Calculated properties

With r2SCAN+rVV10, we obtain for cubic Bi3Pb [Im-3m] a volume of 34 Å³ per atom.
With PBEsol, we obtain for rhombohedral Be17Nb2 [R-3m] a volume of 9 Å³ per atom.
Calculations on tetragonal MoZn4O5 [P42/mmc] with r2SCAN+U yield a D_calc of 5.89 g/cm³ and a signed distance to the hull of all other phases (positive above) of 65 meV per atom.
With r2SCAN+rVV10, we obtain for tetragonal CdCs4Te3 [P42/mnm] a shear elastic modulus of 5 GPa and a Young's modulus E of 14 GPa.
With r2SCAN+rVV10, we obtain for orthorhombic GaCdHg2CuTe5 [C2221] a volume of 31 Å³ per atom.
With HSE06, we obtain for hexagonal Tl3BSe3 [P63/m] a net magnetization of 0.0 μ_B/atom.
Calculations on hexagonal TaHfCP [P-6m2] with PBEsol yield a volume of 14 Å³ per atom.
With HSE06, we obtain for orthorhombic Ta2CaS4 [Pnnm] a calculated min. direct gap of 1.54 eV.
Calculations on MnFe2O5 [C2/c] with r2SCAN+U yield a volume of 10 Å³ per atom.
With r²SCAN, we obtain for the (001) face of monoclinic Sn7Ti6O26 [P21/c] a surface formation energy of 1.5 J/m2.
With r2SCAN+rVV10, we obtain for the (112) face of tetragonal Cu3GeS4 [I-42m] a surface formation energy of 0.8 J/m2.
With Boltzmann equation in the hybrid HSE06, with Cu's mass set to 6.9, we obtain for CuPN2 [I-42d] (temperature: 300, mass of: Cu, mass: 6.9) a proportion of lattice thermal conductivity due to interband phonon tunnelling at 300 K (Boltzmann transport, HSE06, modified mass for one element) of 0.99 %, a relative contribution of four-phonon processes to the scattering of heat-carrying modes at 300 K, from the HSE06 Boltzmann transport equation with the atomic mass of one element modified of 7.9 %, a median mean free path for heat conduction at 300 K from the phonon Boltzmann equation with HSE06 and a modified mass for one element of 86.1 nm, a lattice thermal conductivity along the a axis at 300 K from the Boltzmann transport equation using HSE06, with the mass of one element altered of 33.35 W/m-K, a lattice thermal conductivity along the b axis at 300 K from the Boltzmann transport equation in HSE06 with the atomic mass of one element changed of 33.35 W/m-K and a HSE06 phonon thermal conductivity in the c direction at 300 K from the Boltzmann transport equation with the mass of one atomic species changed of 47.02 W/m-K.
In experiments on YSb (Fm-3m), the volume is 29.28 Å³/atom (diffraction). With r²SCAN, we obtain for rock-salt yttrium antimonide [Fm-3m] a volume of 30 Å³ per atom.
With r2SCAN, at 300 K with vibrations, we obtain for cubic HgPd4Pm [F-43m] a V(300 K) from r2SCAN with phonon contributions of 18.44 Å³ per atom.
With Boltzmann equation in PET-MAD, on a structure that the potential relaxed and DFT didn't, we obtain for tetragonal cadmium tin arsenide (CdSnAs2) [I-42d] (temperature: 300, grain: 50) a κ_l,avg (grain size 50 nm, 300 K, MLIP-BTE) of 2.67 W/m-K.
With r²SCAN, we obtain for orthorhombic RhYO3 [Pnma] a net magnetization of 0.0 μ_B/atom.